Computed values

[B3LYP] rutile TiO2 in P42/mnm, +1.5% biaxial strain in the (001) plane: calculated min. direct gap = 3.651 eV; vs experiment: unstrained TiO2 (rutile, P42/mnm): smallest direct gap 3.2 eV
[GW (G0W0@PBE)] scandium niobate (ScNbO4) in #115, external pressure of 9 GPa: calculated min. direct gap = 3.412 eV; vs experiment: ScNbO4 (P2/c): optical gap 4.8 eV (from a fit with excitons, not a Tauc plot, at room temperature, by diffuse reflectance, on a powder)